Computed values

According to HSE06+D3, CuAlSi2P4 (space group I-42m) has a calculated smallest valence-to-conduction band separation at the same k-point of 1.26 eV, a density ρ of 3.14 g/cm³ and a decomposition energy ΔE<sub>d</sub> (compound minus competing phases) of 36 meV atom⁻¹.

At the r²SCAN+rVV10 level, monoclinic Cs<sub>2</sub>CdSnSe<sub>4</sub> (space group C2/c) shows a V/N of 35.4 Å3/atom.

At the DFT (PBEsol) level, tetragonal ZrNbC<sub>2</sub> (space group P4/nmm) shows a square-wire resistivity ρ (w = 8 nm, T = 300 K) of 31.2 uOhm cm.

As measured, ScTe (hexagonal, P63/mmc) has a density of 5.65 g/cm³ (298 K). At the r²SCAN+rVV10 level, hexagonal ScTe (space group P6<sub>3</sub>/mmc) shows a density ρ of 5.71 g/cm³, a decomposition energy ΔE<sub>d</sub> (compound minus competing phases) of 16 meV atom⁻¹, an atomization energy per atom of 4.71 eV/atom and a Fermi-level density of states of 0.57 per eV per atom.

According to DFT (r2SCAN), tetragonal Ca<sub>4</sub>In<sub>2</sub>O (space group I4<sub>1</sub>/amd) has a shear modulus of 38 GPa and an elastic modulus of 90 GPa.

At the DFT (PBEsol) level, orthorhombic Ba<sub>2</sub>Pd<sub>2</sub>Au (space group Cmce) shows a ΔH<sub>f</sub> of -0.61 eV/atom.

According to strained cells' levels (r²SCAN, without spin-orbit coupling), InAl2Sb3 (space group Cc) has an electron DP constant of 4.7 eV.

At the r²SCAN with independent particles and HSE06's gap level, orthorhombic Cd<sub>2</sub>HfO<sub>4</sub> (space group Pnma) shows an Abbe number of 25.8.

According to r²SCAN+rVV10, tetragonal ZnGeSb<sub>2</sub> (space group P-42c) has a V/N of 28.1 Å3/atom.

At the r²SCAN, quasi-harmonic to first order level, Ca3ZnAl6O13 (space group R3m) shows a mean linear thermal expansion coefficient at room temperature from r2SCAN of 2.2 ppm/°C, a r²SCAN mean coefficient of linear thermal expansion (CLTE) between 300 and 1000 K of 3.7 ppm/°C, a thermodynamic Gruneisen parameter γ<sub>th</sub> at room temperature from the r2SCAN meta-GGA of 0.33 and a (∂P/∂T)_V at room temperature (r2SCAN) of 0.67 MPa/K.

At the r²SCAN with the gap of HSE06, with independent particles level, triclinic NaPb<sub>2</sub>LaSnSe<sub>5</sub> (space group P1) shows an imaginary part of the film's refractive index at 365 nm of 2.22 and a 365 nm refractive index (RI) of the film of 3.90.

According to HSE06+D3, rhombohedral Hf<sub>2</sub>CS<sub>2</sub> (space group R-3m) has a density ρ of 8.62 g/cm³ and a decomposition energy ΔE<sub>d</sub> (compound minus competing phases) of 144 meV atom⁻¹.

At the r²SCAN with the gap of HSE06, with independent particles level, Ti3NbO7N (space group Cm) (gap: HSE06, wavelength: 248, period: 100, width: 30, height: 150) shows a 248 nm refractive index (RI) of the film of 3.00 and an imaginary part of the film's refractive index at 248 nm of 1.41.

According to DFT (r2SCAN), GdAlO<sub>3</sub> perovskite(120) surface has a surface energy per unit area of 1.73 J/m2.

According to DFT (r2SCAN), rhombohedral GaGe<sub>2</sub>Si<sub>4</sub>As (space group R3m) has a net magnetic moment μ of 0.00 μB/atom.

According to DFT (r2SCAN), tetragonal TaAu (space group P4/nmm) (remark: the magnetic order is undecided) has a net magnetic moment μ of 0.00 μB/atom.

According to perturbation theory (r²SCAN), orthorhombic CdAsP (space group Pna2<sub>1</sub>) (temperature: 300, bands: hse06, carriers: holes, doping: 19) has an AMSET input high-frequency relative permittivity of 9.7.

Measurements on GeS (Pnma) find an electronic permittivity of 14.8 (along c). At the r²SCAN+D4 with independent particles and HSE06's gap level, GeS (space group Cmcm) shows a polarization anisotropy of the absorption onset of 1.47 eV, a maximum theoretical power conversion efficiency (PCE) of a solar absorber layer 500 nm thick of 23.4 %, an ε<sub>∞</sub> (IPA) of 8.00 and an absorption coefficient at 589 nm of 18.07 per μm.

According to r²SCAN+rVV10, orthorhombic TlBiS<sub>4</sub> (space group Ibca) (temperature: 300) has a κ<sub>L</sub> along c at room temperature (r2SCAN-BTE) of 0.55 W/(m K).

According to DFT (r2SCAN), hexagonal LaSbSiO<sub>6</sub> (space group P6<sub>3</sub>22) (temperature: 300) has a κ<sub>L</sub> along c at room temperature (r2SCAN-BTE) of 10.29 W/(m K).

According to r²SCAN+rVV10, cubic NaBi<sub>3</sub>Se<sub>4</sub> (space group Pm-3m) has a calculated E<sub>gap</sub> of 0.00 eV.

At the DFT (r2SCAN) level, hexagonal LaAu<sub>3</sub>In<sub>2</sub> (space group P6<sub>3</sub>/mmc) shows a width of the photon-energy range with indefinite permittivity of 0.00 eV, a chroma C* of 1, a CIE L* of 86, an a* (+ red, − green) of 0.00, a color coordinate b* of -1 and a minimum plasma frequency over polarization directions of 3.12 eV.

At the linear response in r²SCAN level, orthorhombic Al<sub>3</sub>B<sub>8</sub> (space group Fmmm) (spin-orbit: if heavy) shows an electron-phonon coupling constant λ of 0.47.

According to DFT (r2SCAN), Cd4ZnGe2Te7 (space group P3m1) has a V/N of 32.0 Å3/atom.

Experiment gives Y2S3 (P21/m) a cohesive energy of 5.91 eV per atom (heats of formation). Experiment gives Y2S3 (monoclinic, P21/m) a density of 3.87 g/cm³ (theoretical density). According to DFT (r2SCAN), orthorhombic Y<sub>2</sub>S<sub>3</sub> (space group Immm) has a density ρ of 3.46 g/cm³ and an atomization energy per atom of 5.82 eV/atom.

At the AMSET without the carriers' screening of phonons (r²SCAN's bands fitted to HSE06's, with spin-orbit coupling) level, triclinic KSb<sub>2</sub>Se<sub>4</sub> (space group P-1) shows a ratio of POP to total scattering rate for electrons in the pristine crystal at room temperature of 93 %, an n-type power factor anisotropy at room temperature (AMSET, best-axis peak over worst-axis value at the same doping) of 4.0, a maximum n-type power factor along the best axis at room temperature (AMSET) of 12.8 μW/(cm K²), an electrical conductivity σ calculated with AMSET for 10¹⁹ cm⁻³ electron doping at room temperature of 30 S/cm and an AMSET-calculated mobility at room temperature for an electron concentration of 10¹⁹ cm⁻³ of 19 cm² V⁻¹ s⁻¹.

At the DFT (r2SCAN) level, monoclinic Hf<sub>2</sub>Ti<sub>2</sub>N<sub>3</sub> (space group C2/m) shows a shear modulus of 138 GPa and an elastic modulus of 346 GPa.

At the DFT (PBEsol) level, tetragonal Ca<sub>4</sub>RuSi (space group P4/nmm) shows a ΔH<sub>f</sub> of -0.32 eV/atom.

According to DFT (r2SCAN), hexagonal ErHg<sub>3</sub> (space group P6<sub>3</sub>/mmc) has a shear modulus of 18 GPa and an elastic modulus of 49 GPa.

According to hybrid DFT (HSE06), ZnSi7P2 (space group P-4m2) has an electron complexity factor (HSE06) of 1.8, a m<sub>e</sub>* (HSE06, lightest direction) of 0.23 m₀, a largest principal electron effective mass (HSE06) of 4.69 m₀, a smallest HSE06-calculated vertical energy difference between the electron band and the next band near the CB edge of 0.05 eV, an assured electron complexity factor (HSE06) of 1.7 and an assured electron density-of-states effective mass (HSE06) of 0.46 m₀.

According to DFT (r2SCAN), a (010) slab of ThAlGa3BaN6 (space group P1) has a surface energy per unit area of 1.24 J/m2.

At the DFT (r2SCAN) level, monoclinic SrLu<sub>3</sub>AlSiO<sub>9</sub> (space group P2<sub>1</sub>/c) shows a shear modulus of 60 GPa and an elastic modulus of 154 GPa.